Simulation summary

Tersoff (force field) gives cubic Si₇C [P4̄3m, #215] (+1.6% biaxial strain parallel to (111)) an atomic volume of 17 A^3/atom.

SevenNet-l3i5 (machine-learned potential) predicts that monoclinic Ge₃C [P2/m, #10] (-1.2% biaxial strain parallel to (001)) (remark: doubtful: it relaxed to a cell whose proportions differ from the given one's by over 8%) has an atomic volume of 19 A^3/atom.

PBE+D3(BJ) predicts that WMoS2Se2 [Pm] has an atomic volume of 19 A^3/atom.

DFT-PBEsol predicts that cubic RbNaSe [F4̄3m, #216] has an atomic volume of 35 A^3/atom.

PW91 gives tetragonal W₂CoAl₅ [P4/mmm, #123] (uniaxially strained by +1% along [100]) an atomic volume of 15 A^3/atom.

PET-OMat-S (machine-learned potential) predicts that PtNiSi2 [Pmc21] has an atomic volume of 14 A^3/atom.

DFT-PBEsol predicts that tetragonal RuNi₃Si₈ [P4/mmm, #123] has an atomic volume of 13 A^3/atom.

DFT-PBEsol gives cubic CuRh₂O₄ an atomic volume of 11 A^3/atom. Experiment gives CuRh2O4 (I41/amd) a volume of 10.76 Å³/atom (295 K, diffraction).

MACE-MPA-0 (machine-learned potential) gives monoclinic B₂NP [Cm, #8] (+0.75% biaxial strain parallel to (001)) an atomic volume of 9 A^3/atom.

DFT (r2SCAN) gives zinc-blende ZnS an atomic volume of 20 A^3/atom. In experiments on it, the volume is 19.09 Å³/atom (diffraction).

rVV10 gives AlB2P3 [P3m1] an atomic volume of 15 A^3/atom.

PET-OMat-S (machine-learned potential) gives trigonal RuCoNiSi₆ [P3m1, #156] (+1.5% biaxial strain parallel to (0001)) an atomic volume of 14 A^3/atom.

SevenNet-l3i5 (machine-learned potential) gives monoclinic ZrO₂ (zirconia) [C2/m, #12] an atomic volume of 15 A^3/atom. In experiments on ZrO2 (P21/c), the volume is 11.74 Å³/atom (diffraction).

DFT-PBEsol gives Li3RuC4 [Immm] an atomic volume of 10 A^3/atom.

MACE-MPA-0 (machine-learned potential) predicts that trigonal ordered In₀.₅Al₀.₅N [P3m1, #156] (uniaxially strained by +1.5% along [0001]) has an atomic volume of 13 A^3/atom.

optB88-vdW predicts that NiPS4 [C2/m] (remark: doubtful) has an atomic volume of 19 A^3/atom.